{"compound": "CaZn7O8", "space_group": "P3m1", "method": "r2SCAN meta-GGA", "remark": "without LO-TO splitting", "ω_max(Γ) [1/cm]": 558}
{"compound": "BaLaFeO4", "space_group": "I4mm", "method": "r2SCAN+U", "remark": "has imaginary modes; without LO-TO splitting", "ω_max(Γ) [1/cm]": 564}
{"compound": "CuNbS3", "space_group": "Pnma", "method": "r2SCAN meta-GGA", "remark": "without LO-TO splitting", "ω_max(Γ) [1/cm]": 436}
{"compound": "FeCo2B", "space_group": "Pnma", "method": "r2SCAN meta-GGA", "remark": "without LO-TO splitting", "ω_max(Γ) [1/cm]": 630}
{"compound": "Ga5As2PS3", "space_group": "Pmm2", "method": "r2SCAN meta-GGA", "remark": "without LO-TO splitting", "ω_max(Γ) [1/cm]": 416}
{"compound": "Cu3PS4", "space_group": "I-42m", "method": "r2SCAN meta-GGA", "remark": "without LO-TO splitting", "ω_max(Γ) [1/cm]": 464, "experiment": "Cu3PS4 (Pmn21): highest zone-centre phonon 539 cm⁻¹ (298 K, A' mode, IR and Raman)"}
{"compound": "ScInS3", "space_group": "Cmc2_1", "method": "r2SCAN+rVV10", "remark": "without LO-TO splitting", "ω_max(Γ) [1/cm]": 372}
{"compound": "Cs3ZnH5", "space_group": "I4/mcm", "method": "r2SCAN meta-GGA", "remark": "without LO-TO splitting", "ω_max(Γ) [1/cm]": 1507}
{"compound": "KNaNbOF5", "space_group": "P4/nmm", "method": "r2SCAN meta-GGA", "remark": "without LO-TO splitting", "ω_max(Γ) [1/cm]": 979, "experiment": "highest zone-centre phonon 975 cm⁻¹ (ATR infrared spectroscopy)"}
{"compound": "CsCl-type RuAl", "method": "r2SCAN meta-GGA", "remark": "without LO-TO splitting", "ω_max(Γ) [1/cm]": 323}
{"compound": "CaCu3O4", "space_group": "Cmmm", "method": "r2SCAN meta-GGA", "remark": "without LO-TO splitting", "ω_max(Γ) [1/cm]": 621}
{"compound": "ordered Hf0.75Ti0.25N", "space_group": "R-3m", "method": "r2SCAN meta-GGA", "remark": "without LO-TO splitting", "ω_max(Γ) [1/cm]": 533}
{"compound": "NiSb2F12", "space_group": "P-1", "method": "r2SCAN+U+rVV10", "remark": "without LO-TO splitting", "ω_max(Γ) [1/cm]": 708}
{"compound": "perovskite KNiF3", "space_group": "Pm-3m", "method": "r2SCAN+U", "remark": "without LO-TO splitting", "ω_max(Γ) [1/cm]": 446, "experiment": "highest zone-centre phonon 458 cm⁻¹ (cubic perovskite, highest of three infrared-active f1u modes, infrared absorption)"}
{"compound": "Sr2CaAlO4F", "space_group": "Fmmm", "method": "r2SCAN meta-GGA", "remark": "without LO-TO splitting", "ω_max(Γ) [1/cm]": 767}
{"compound": "RbTiBr3", "space_group": "P-1", "method": "r2SCAN+U+rVV10", "remark": "without LO-TO splitting", "ω_max(Γ) [1/cm]": 253}